DFT results

When larnite (Ca2SiO4) is calculated with r2SCAN, the average volume per atom is 12.3 Å3/atom. When Ca2SiO4 (P21/c) is measured, the volume is 12.32 Å³/atom (diffraction).

When the potassium barium lutetium oxide KBaLu3O6 [C2, No. 5] is calculated with r2SCAN, the average volume per atom is 16.6 Å3/atom.

When Fe11O16 [C2] is calculated with r2SCAN+U, the average volume per atom is 11.1 Å3/atom.

When the rubidium sodium scandium fluoride Rb2NaScF6 [Fm-3m, No. 225] is calculated with r2SCAN0, the average volume per atom is 15.6 Å3/atom.

We ran r2SCAN on the yttrium copper arsenide YCuAs2 [P4/nmm, No. 129] and found that its average volume per atom is 18.7 Å3/atom. In experiments on it, the volume is 18.67 Å³/atom (293 K, diffraction).

We ran r2SCAN on the strontium germanide SrGe2 [I41/amd, No. 141] and found that its average volume per atom is 25.4 Å3/atom. Experiment gives SrGe2 (P-3m1) a volume of 25.11 Å³/atom (diffraction).

We ran r2SCAN on the rubidium protactinium sulfide RbPaS3 [Pm-3m, No. 221] and found that its average volume per atom is 29.0 Å3/atom.

When the lithium nickel iron oxide Li4NiFe3O8 [C2/m, No. 12] is calculated with r2SCAN, the average volume per atom is 8.9 Å3/atom.

When Ni3GeBiS2 [R-3m, No. 166] is calculated with r2SCAN, the average volume per atom is 16.5 Å3/atom.

When Na4Sn3S8 [P-4] is calculated with r2SCAN, the average volume per atom is 27.9 Å3/atom.

When the hafnium tantalum telluride HfTaTe [P4/nmm, No. 129] is calculated with PBE, the average volume per atom is 24.1 Å3/atom.

When the europium cobalt ruthenium phosphide Eu2Co3RuP4 [C222, No. 21] is calculated with r2SCAN, the average volume per atom is 16.0 Å3/atom.

When LuTiSiH [P4/nmm, No. 129] is calculated with r2SCAN, the average volume per atom is 14.8 Å3/atom.

When Co3Ni intermetallic [P63/mmc, No. 194] is calculated with PBE, the average volume per atom is 10.9 Å3/atom.

When MnFeO2(OH)2 [P21] is calculated with r2SCAN, the average volume per atom is 8.3 Å3/atom.

We ran r2SCAN on the magnesium platinum oxide Mg2PtO4 [Imma, No. 74] and found that its average volume per atom is 11.1 Å3/atom.

We ran r2SCAN on the sodium tin iridium oxide Na3SnIrO5 [C2/m, No. 12] and found that its average volume per atom is 11.6 Å3/atom.

We ran r2SCAN+U+rVV10 on Ca2MnSbO6 [P-1] and found that its average volume per atom is 11.6 Å3/atom.

When GdClF [R3m, No. 160] is calculated with r2SCAN+rVV10, the average volume per atom is 19.9 Å3/atom.

We ran PBE on Ca2FeO3Cl [P4/nmm, No. 129] and found that its average volume per atom is 15.1 Å3/atom. As measured, it has a volume of 14.44 Å³/atom (diffraction).

When the sodium gadolinium iridium sulfide NaGd2IrS2 [P-3m1, No. 164] is calculated with r2SCAN, the average volume per atom is 23.1 Å3/atom.

When breathing pyrochlore LiGaCr4O8 is calculated with r2SCAN+U, the average volume per atom is 10.1 Å3/atom.

When YSnF7 [P21/m] is calculated with PBE, the average volume per atom is 15.6 Å3/atom. When YSnF7 (P21) is measured, the volume is 14.43 Å³/atom (293 K, diffraction).

When P2H4S [Cmcm, No. 63] is calculated with r2SCAN+D4, the average volume per atom is 15.3 Å3/atom.